DFT results

Within LDA+SOC, SnS (Imm2) (-1.2% biaxial strain in the (010) plane) is found to have a computed band gap E_g of 0.17 eV. Experiment gives unstrained SnS (orthorhombic distorted rocksalt) a band gap of 1.1 eV.

Within GW (G₀W₀@PBE), BC2N (Pmm2) (-2.25% biaxial strain in the (100) plane) is found to have a computed band gap E_g of 3.11 eV. When unstrained BC2N (phase not stated) is measured, the band gap is 2.0 eV.

NaInS2 (R-3m) (+3% biaxial strain in the (0001) plane, other dimensions held) was studied in HSE06@PBE, where its computed band gap E_g equals 2.65 eV. Experiment gives unstrained NaInS2 (R-3m) a band gap of 2.3 eV.

GaScN2 (P3m1) (on the lattice of GaAlN2) was studied in GW (G₀W₀@PBE), where its computed band gap E_g equals 4.11 eV.

Within HSE06, Ba2SnTiO6 (P4mm) (started as Pm) is found to have a computed band gap E_g of 4.06 eV.

CaCl2 (Fm-3m) (+3% biaxial strain in the (001) plane, other dimensions held) was studied in HSE06+D3(BJ), where its computed band gap E_g equals 6.18 eV. As measured, unstrained CaCl2 (Pnnm) has a band gap of 10.5 eV (single crystal, XPS and quantum yield).

Within rSCAN, Cs2FCl (P4/mbm) is found to have a computed band gap E_g of 5.45 eV.

InOF (Fddd) (+0.75% biaxial strain in the (010) plane) was studied in PBE, where its computed band gap E_g equals 1.32 eV.

Sr2HfPbO6 (I4/m) was studied in HSE06@PBE, where its computed band gap E_g equals 3.74 eV.

Within revTPSS, BaMn2Bi2 (I4/mmm) (on the lattice of BaMn2Sb2) is found to have a computed band gap E_g of 0.00 eV.

CuBS2 (I-42d) (+2.4% biaxial strain in the (001) plane) was studied in GW (G₀W₀@PBEsol), where its computed band gap E_g equals 2.22 eV. Experimentally, CuBS2 (I-42d) has an optical gap of 3.61 eV (at an unstated temperature, by diffuse reflectance, on a powder).

Within HSE06@PBE, Cs4HfSnCl12 (R-3m) is found to have a computed band gap E_g of 4.35 eV.

Within PBEsol, Au3CuNi2Sn2 (Amm2) (-3.6% uniaxial strain along [100], other dimensions held) is found to have a computed band gap E_g of 0.00 eV.

C15b ZrCu5 was studied in LDA, where its computed band gap E_g equals 0.00 eV.

TiSi2O6 (C222) (-2% biaxial strain in the (001) plane) was studied in PBE, where its computed band gap E_g equals 4.09 eV.

PtIrSi2 (Pmn21) was studied in WC, where its computed band gap E_g equals 0.00 eV.

Ba2InNbO6 (P4/mmm) (-0.5% biaxial strain in the (001) plane) was studied in vdW-DF2, where its computed band gap E_g equals 0.29 eV.

NiAs-type ScTe (+1% biaxial strain in the (0001) plane) was studied in LDA, where its computed band gap E_g equals 0.00 eV.

pyrite-type SnO2 (Pa-3) (-1% biaxial strain in the (111) plane) was studied in PBEsol, where its computed band gap E_g equals 0.45 eV. Experimentally, unstrained SnO2 (P42/mnm) has a band gap of 3.6 eV (300 K, optical).

CdZnSe2 (P3m1) (+1% biaxial strain in the (0001) plane) was studied in GW (G₀W₀@PBE), where its computed band gap E_g equals 1.58 eV. Experiment gives unstrained CdZnSe2 (alloy, F-43m) a band gap of 2.1 eV (experimental value quoted from Adachi's 2009 compilation).

Within GW (G₀W₀@PBE), GeSiO4 (Cmmm) (-0.75% uniaxial strain along [100]) is found to have a computed band gap E_g of 5.60 eV.

Fe3Co5 (Pmm2) (+0.8% biaxial strain in the (010) plane) was studied in PBEsol (remark: doubtful), where its computed band gap E_g equals 0.00 eV.

VFeCoGe (F-43m) was studied in SCAN, where its computed band gap E_g equals 0.00 eV.

Within vdW-DF-C09, Al8BC5 (R-3m) (+1.6% uniaxial strain along [0001], other dimensions held) is found to have a computed band gap E_g of 0.00 eV.